With PBEsol+DMFT, we obtain for Ru₂CoNi₂Al₅ (P4/mmm, tetragonal) a maximum long-time d-shell magnetic moment in the paramagnetic phase of 0.279 μB, a largest unscreened (instantaneous) d-shell local moment of 1.365 μB and a m*/m_band of 1.341.

Calculations on the point defect Cd_Cu in Ag₂CuTaTe₄ (P-42m, tetragonal) (1 in 4) with DFT (LDA) (remark: doubtful: it includes the strain energy of another functional's geometry) yield a substitution energy E_sub of 1.1 eV.

With PET-MAD-S 1.6 (machine-learned potential), we obtain for the (001) face of Ti₂As (Pnma, orthorhombic) (16.3 Å film) a surface energy of 2.0 J m-2.

Calculations on the point defect Gd_Ti in β-Ti₃Au (Pm-3n, cubic) (1 in 24) with DFT (PBEsol) yield a lattice parameter a of 5.075 angstrom, a mean distance between the dopant and its 14 nearest neighbours of 3.020 angstrom and a ΔV/V (per-atom volumes) of 2.215 %.

Calculations on the (100) surface of CaCu2GeSe4 (I-42m) (12.2 Å film) with DFT (PBEsol) yield an electron affinity of 3.9 eV.

With DFT (r2SCAN), we obtain for Re substituting for Mo in A15 Mo3Al (Pm-3n) (1 in 24) a lattice parameter a of 4.942 angstrom, a mean distance between the dopant and its 14 nearest neighbours of 2.867 angstrom and a ΔV/V (per-atom volumes) of -0.220 %.

With r2SCAN+rVV10, we obtain for F substituting for O (site 6 of 12) in gamma-CuMoO4 (P-1) (1 in 24) (remark: doubtful: it includes the strain energy of another functional's geometry) a substitution energy E_sub of -1.0 eV.

Calculations on the point defect W_Ge in thortveitite-type scandium pyrogermanate (C2/m, monoclinic) (1 in 6) with r2SCAN+D3(BJ) (remark: doubtful: it includes the strain energy of another functional's geometry) yield a substitution energy E_sub of 1.4 eV.

With BEEF-vdW, we obtain for ordered Sn₀.₅Ge₀.₅Se₂ (P-42c, tetragonal) a harmonic mean of the directional hole effective masses of 0.424 m0.

With hybrid DFT (HSE06), we obtain for the (010) surface of ZrNbNiP (P21/m) (5.3 Å film) a vacuum work function of 3.5 eV.

Calculations on the (110) face of NbW₂Mo (Fm-3m, cubic) (9.0 Å film) with HSEsol+SOC yield a vacuum work function of 4.8 eV.

Calculations on FeBiO₄ (I4₁md, tetragonal) with SevenNet-0 (machine-learned potential) yield a G_VRH of 51.09 GPa, an E_Hill of 135.3 GPa, an elastic stiffness coefficient c11 of 236.3 GPa, an elastic stiffness coefficient c12 of 13.84 GPa, an elastic stiffness coefficient c13 of 109.1 GPa and an elastic stiffness coefficient c33 of 255.3 GPa.

With DFT (LDA), we obtain for the (100) surface of La3Fe2B2N3 (I4/mmm) (7.3 Å film) a vacuum work function of 2.8 eV.

With B3LYP, we obtain for the point defect Ag_Cu in MgCu₂GeTe₄ (I-42m, tetragonal) (1 in 10) a calculated largest eigenvalue gap in the neighborhood of the Fermi level of 1.286 eV and a calculated HOMO-LUMO gap of 1.286 eV.

With DFT (r2SCAN), we obtain for PbVO₃Cl (Pnma, orthorhombic) a lattice parameter a of 10.20 angstrom, a lattice parameter b of 5.273 angstrom and a c-axis lattice parameter of 7.189 angstrom. In experiments on it, a = 10.058, b = 5.289, c = 7.187 Å (single crystal, 298 K, single-crystal X-ray diffraction, on the paper's own axes).

Calculations on the point defect P_N (site 2 of 7) in YSc₅AlN₇ (Cm, monoclinic) (1 in 14) with rev-vdW-DF2 (remark: doubtful: it includes the strain energy of another functional's geometry) yield a substitution energy E_sub of 2.4 eV.

Calculations on the neutral point defect V_Na in NaSr₃RuO₆ (R-3c, rhombohedral) (44-atom cell) with DFT (PBEsol) (remark: not the ground state; doubtful: two programs disagree under PBEsol) yield a total magnetization of the cell of 11 μB.

Calculations on the (010) face of ScPt₂Si (Cmcm, orthorhombic) (14.6 Å film) with DFT (r2SCAN) yield a surface energy of 1.9 J m-2.

Calculations on Zr4TiC5 (C2/m) with DFT (PBEsol) yield an electronic density of states near the Fermi level (within about 0.4 eV) of 0.169 states/eV per atom.

Calculations on the neutral point defect Oᵢ in ordered Mg₀.₅Cd₀.₅In₂O₄ (C2/m, monoclinic) (28-atom cell, from the pure elements) with DFT (r2SCAN) yield an E_f of 1.5 eV.

With DFT (r2SCAN), we obtain for a neutral Mg vacancy (site 3 of 3) in Mg3ZnO4 (C2/m) (32-atom cell, from the pure elements) an E_f of 8.6 eV.

Calculations on the (110) face of molybdenum phosphide (I4₁md, tetragonal) (4.5 Å film) with DFT (PBEsol) yield an electronic density of states near the Fermi level (within about 0.2 eV) of 0.940 states/eV per atom.

With vdW-DF-C09, we obtain for Ir4CuAuZn6 (C2/m) a formation energy from the elements of -0.2 eV/atom.

With PBEsol+DMFT, we obtain for the (100) face of GdFeO3-type bismuth manganite (11.2 Å film) a maximum long-time d-shell magnetic moment in the paramagnetic phase of 3.906 μB and a largest unscreened (instantaneous) d-shell local moment of 3.988 μB.

With DFT (PBEsol), we obtain for Co3Al (I4/mmm) a transverse sound velocity vt of the polycrystalline aggregate of 3.106 km/s and a Debye temperature from elastic wave velocities of 467.0 K.

With SOGGA, we obtain for the (101) face of Sr₃Au₂Sn (P4/mmm, tetragonal) (7.2 Å film) an electronic density of states near the Fermi level (within about 0.2 eV) of 0.460 states/eV per atom.

Calculations on arsenic triselenide (P-3m1, trigonal) with GLLB-SC yield a calculated E_gap of 1.0 eV. As measured, As2Se3 (amorphous) has an optical gap of 1.73 eV (optical absorption and reflectivity).

Calculations on the point defect As_Te in Hg₃Se₂Te (Pmm2, orthorhombic) (1 in 4) with mBEEF yield a substitution energy E_sub of 1.0 eV.

Calculations on the neutral point defect Nᵢ in YScInN₃ (P2/m, monoclinic) (24-atom cell) with DFT (r2SCAN) yield a calculated largest eigenvalue gap in the neighborhood of the Fermi level of 0.701 eV and a calculated HOMO-LUMO gap of 0.000 eV.

With DFT (PBEsol), we obtain for the neutral point defect V_Co (next to 7 Al, 6 Co and 1 Nb) in NbCo₆Al₅ (Cmmm, orthorhombic) (36-atom cell) an electronic density of states near the Fermi level (within about 0.4 eV) of 0.584 states/eV per atom, a spin polarization P close to the Fermi level of 11.36 %, a total magnetization of the cell of 3.237 μB and a highest spin moment of any atom of 0.406 μB.

With DFT (PBEsol), we obtain for Zn substituting for Fe in Mo2FeB2 (P4/mbm) (1 in 6) a lattice parameter a of 5.717 angstrom, a c-axis lattice parameter of 3.145 angstrom, a mean distance between the dopant and its 4 nearest neighbours of 2.355 angstrom and a ΔV/V (per-atom volumes) of 0.748 %.

With DFT (r2SCAN), we obtain for the point defect Fe_Mn (15-fold site) in Mn₅Si₃ (P6₃/mcm, hexagonal) (1 in 20) an electronic density of states near the Fermi level (within about 0.4 eV) of 0.925 states/eV per atom.